Simulation summary

Compound, Symmetry, Theory, Remark, Result, measured
2H-tin(IV) sulfide, -, AM05, it relaxed far from the starting structure; without LO-TO splitting, highest optical phonon frequency at Γ 350 cm^-1, "highest zone-centre phonon 339 cm⁻¹ (single crystal, room-temperature far-infrared reflectivity)"
B2 zirconium cobalt, No. 221, rVV10, -, spin contribution to the Zr magnetic moment 0.07 μ_B; spin contribution to the Co magnetic moment 1.03 μ_B, -
europium hexaboride, No. 221, r2SCAN+D3, -, spin contribution to the Eu magnetic moment 6.72 μ_B, -
perovskite europium titanium oxide, No. 221, optB86b-vdW, -, bulk modulus B_0 189 GPa, "bulk modulus 180.9 GPa (cubic perovskite, powder, 300 K, high-pressure x-ray diffraction)"
half-Heusler zirconium nickel stannide, -, optB86b-vdW, -, G (polycrystalline average) 75.8 GPa; isotropic Young's modulus 190 GPa; Poisson's ratio (polycrystalline average) 0.255; elastic stiffness coefficient c11 246 GPa; elastic stiffness coefficient c12 70.8 GPa; elastic stiffness coefficient c13 70.8 GPa, "shear modulus 75.1 GPa (half-Heusler, isotropic polycrystal, printed as c44, RUS), Young's modulus 187.7 GPa (half-Heusler, polycrystal, RUS), Poisson's ratio 0.262 (half-Heusler, polycrystal, RUS)"
zirconium(III) chloride, No. 193, LDA, -, cell length a 6.171 Å; unit cell dimension c 5.946 Å, "a = 6.38 Å (β-TiCl3 type, X-ray diffraction)"
alpha-arsenic(III) telluride, -, PBE, -, elastic stiffness coefficient c33 30.0 GPa; elastic stiffness coefficient c44 28.5 GPa; elastic stiffness coefficient c66 4.7 GPa, -
Au2Tm, No. 139, r2SCAN+D4, -, cell volume per atom 19.8 A^3/atom, volume 19.69 Å³/atom (diffraction)
Heusler GaVMn2, -, optB86b-vdW, -, formation enthalpy -0.25 eV atom⁻¹, -
cubic barium titanium oxide, No. 221, r2SCAN+D3, -, cell volume per atom 12.6 A^3/atom, volume 13.61 Å³/atom (diffraction)
3C-carborundum, No. 216, AM05, -, cell volume per atom 10.3 A^3/atom, volume 10.35 Å³/atom (diffraction)
iridium trisilicide, No. 186, vdW-DF3-opt2, -, cell length a 4.773 Å; unit cell dimension c 6.359 Å, "a = 4.35, c = 6.63 Å (hexagonal)"